| formula | space group | functional | remark | calculated band gap [eV] | experiment |
|---|---|---|---|---|---|
| Th2OsI2 | R-3m | HSE06+D3 | - | 0.00 | - |
| PbPdCl6 | R-3m | DD-r2SCANH with spin-orbit coupling | - | 1.75 | - |
| Cs$_{2}$Nb$_{3}$Tc$_{3}$Te$_{6}$ | P$\bar{6}$, hexagonal | HSE06 hybrid DFT | - | 1.06 | - |
| Sr$_{2}$Bi | I4/mmm, tetragonal | DFT (PBE) | - | 0.00 | - |
| W3ReB4 | Amm2 | r2SCAN meta-GGA | - | 0.00 | - |
| NaCrN$_{2}$ | I$\bar{4}$2d, tetragonal | HSE06 hybrid DFT | - | 0.00 | - |
| NaOCN | Cm | DD-r2SCANH | - | 8.76 | - |
| Na2CaSbH | P4/mmm | r2SCAN+rVV10 | - | 0.89 | - |
| Cs2CuBi | Cmcm | HSE06 hybrid DFT | - | 1.48 | - |
| CaH(BH$_{4}$) | Pmn2$_{1}$, orthorhombic | HSE06 hybrid DFT | - | 4.30 | - |
| Ni$_{2}$CoSi | F$\bar{4}$3m, cubic | r2SCAN meta-GGA | - | 0.00 | - |
| CuAu$_{2}$RhO$_{4}$ | P2/m, monoclinic | r2SCAN meta-GGA | - | 0.00 | - |
| Na$_{3}$SrTaO$_{5}$ | P$\bar{1}$, triclinic | HSE06 hybrid DFT | - | 5.71 | - |
| ScTi3Se8 | P-3m1 | r2SCAN meta-GGA | - | 0.00 | - |
| Nb$_{4}$Pd$_{5}$Sn$_{5}$ | I$\bar{4}$, tetragonal | HSE06 hybrid DFT | - | 0.86 | - |
| Na2Mn5As4 | R-3m | r2SCAN meta-GGA | - | 0.20 | - |
| Ca$_{2}$Pd$_{9}$B$_{5}$ | P3m1, trigonal | r2SCAN meta-GGA | - | 0.00 | - |
| HfB2O5 | P21/c | PBE0 | - | 7.06 | - |
| LiMg$_{2}$InSe$_{4}$ | Pmn2$_{1}$, orthorhombic | r2SCAN+rVV10 | - | 2.65 | - |
| K$_{2}$NaSbS$_{3}$ | Cc, monoclinic | HSE06 hybrid DFT | - | 3.44 | - |
| La$_{6}$NiCdSn | Immm, orthorhombic | r2SCAN meta-GGA | - | 0.00 | - |
| HfZrI6 | P31m | HSE06 hybrid DFT | - | 1.10 | - |
| Tl2PtF6 | Fm-3m | DD-r2SCANH with spin-orbit coupling | - | 5.93 | - |
| Ni$_{2}$SiS$_{4}$ | P4/nmm, tetragonal | HSE06 hybrid DFT | - | 1.73 | - |
| LiNiTaO$_{4}$ | Imma, orthorhombic | r2SCAN+U | - | 2.58 | - |
| RbV2HS2 | P4/mmm | HSE06 hybrid DFT | - | 1.70 | - |
| Pb2PdBr6 | P21/c | HSE06 hybrid DFT | - | 2.39 | - |
| CsInH$_{2}$ | Cmcm, orthorhombic | r2SCAN meta-GGA | - | 1.08 | - |
| LiNd2HO3 | Immm | HSE06 hybrid DFT | 4f levels left out | 3.13 | - |
| Ca$_{2}$Lu$_{2}$S$_{5}$ | Amm2, orthorhombic | HSE06 hybrid DFT | - | 1.42 | - |
| GaRhI$_{6}$ | F222, orthorhombic | r2SCAN+D4 | - | 1.13 | - |
| K2TeI6 | P42/m | HSE06 hybrid DFT | - | 2.57 | K2TeI6 (P21/c): optical gap = 1.38 eV (optical) |